DFT results

MnP-type PtSi by DFT-LDA (remark: doubtful: it includes the strain energy of another functional's geometry) → formation energy -0.71 eV/atom; vs measured: formation enthalpy = -120 kJ/mol (298.15 K)
Zn2Cd3SSe2Te2 (Cm) by PET-OMat-S (machine-learned potential) → formation energy -0.56 eV/atom
GaS$_{3}$Sb$_{3}$SeTe$_{2}$ (Cm) by DFT-LDA (remark: doubtful: it includes the strain energy of another functional's geometry) → formation energy -0.25 eV/atom
As$_{5}$In$_{6}$Sb (P3m1) by DFT (PBE) → formation energy -0.22 eV/atom
ε-Ag$_{3}$Sn by DFT (PBE) → formation energy -0.02 eV/atom; vs measured: formation enthalpy = -18.8 kJ/mol (extrapolated from measurements at 327 to 427 K, at 298 K, by electromotive force measurements)
Al5GaPAs2Sb3 (Pm) by DFT (PBE) → formation energy -0.29 eV/atom
Be$_{5}$Cd (R32) by DFT (PBEsol) → formation energy 0.29 eV/atom
AlCaLaO$_{4}$ (I4mm) by r2SCAN meta-GGA → formation energy -3.53 eV/atom
C$_{6}$Cr$_{3}$NbTa$_{2}$ (Pmmm) by DFT-LDA (remark: doubtful: it includes the strain energy of another functional's geometry) → formation energy -0.18 eV/atom
Sn3SeTe2 (P-3m1) by LAK (remark: doubtful: it includes the strain energy of another functional's geometry) → formation energy -0.14 eV/atom
Al$_{2}$Cu$_{3}$Pt$_{5}$ (C2/m) by DFT (PBE) (remark: doubtful: it includes the strain energy of another functional's geometry) → formation energy -0.41 eV/atom
FeNiPt (P3m1) by DFT (PBEsol) → formation energy -0.04 eV/atom
CdO$_{3}$Zn$_{2}$ (P3m1) by MACE-MPA-0 (machine-learned potential) → formation energy -1.39 eV/atom
ordered Ta$_{0.5}$Nb$_{0.5}$As (Imm2) by DFT (PBEsol) (remark: doubtful: it includes the strain energy of another functional's geometry) → formation energy -0.61 eV/atom
Rb5Ca2As3 (I4/mmm) by r2SCAN meta-GGA → formation energy -0.73 eV/atom
GdSc2InO6 (P-3m1) by MACE-MPA-0 (machine-learned potential) → formation energy -3.04 eV/atom
SnSi3Ge2N8 (Pm) by DFT-LDA (remark: doubtful: it includes the strain energy of another functional's geometry) → formation energy -0.80 eV/atom
AlZn$_{3}$ (P6$_{3}$/mmc) by SevenNet-0 (machine-learned potential) → formation energy 0.02 eV/atom
CFe$_{2}$Ni (Cc) by DFT (PBE) (remark: doubtful: it includes the strain energy of another functional's geometry) → formation energy 0.09 eV/atom
NbNiO$_{4}$ (P2/c) by r2SCAN meta-GGA → formation energy -2.07 eV/atom
AgAl$_{12}$Au$_{2}$CuLa$_{4}$ (I4mm) by DFT (PBEsol) → formation energy -0.57 eV/atom
ordered Ga$_{0.5}$Al$_{0.5}$P (P$\bar{4}$m2) by PET-OMat-S (machine-learned potential) → formation energy -0.52 eV/atom
ordered Zn$_{0.75}$Cd$_{0.25}$Se (P$\bar{4}$3m) by DFT (PBEsol) → formation energy -0.63 eV/atom
MoSSe$_{2}$Te$_{3}$W$_{2}$, 2D form by revTPSS → formation energy -0.40 eV/atom